First-principles data

1. monoclinic lanthanum vanadate: HSE06+D3 computed band gap 5.30 eV; vs observed: optical gap = 3.4 eV (roughly, from a Tauc plot that assumes an indirect gap, at room temperature, by diffuse reflectance, on a polycrystal)
2. silver iodate (AgIO3) (No. 29), r2SCAN+rVV10 optimized structure: B3LYP computed band gap 4.16 eV; vs observed: band gap = 3.4 eV (approximate value)
3. BeTe (F-43m), on the r2SCAN structure: QSGW computed band gap 3.57 eV; vs observed: band gap = 2.8 eV (zinc blende, 300 K, indirect, optical reflection)
4. FeSi-type OsSi (P213): vdW-DF2 computed band gap 0.42 eV; vs observed: band gap = 0.34 eV (direct)
5. KGaSnSe4 (No. 23), r2SCAN+rVV10 optimized structure: an optimally tuned hybrid with spin-orbit coupling computed band gap 3.22 eV; vs observed: KGaSnSe4 (γ, cubic, Pa-3): band gap = 2.1 eV
6. BaAg2SnS4 (I222), on the r2SCAN structure: r2SCANh computed band gap 1.39 eV; vs observed: band gap = 1.77 eV (orthorhombic, single crystal)
7. Ni2Mo3O8 (No. 186), at the r2SCAN+U geometry: HISS computed band gap 3.40 eV; vs observed: band gap = 1.7 eV (polar hexagonal A2Mo3O8 (kamiokite type), single crystal, optical transmittance)
8. lithium zinc nitride (LiZnN) (No. 216), r2SCAN-optimized structure: evGW0 computed band gap 2.13 eV; vs observed: band gap = 1.98 eV (photoacoustic spectroscopy)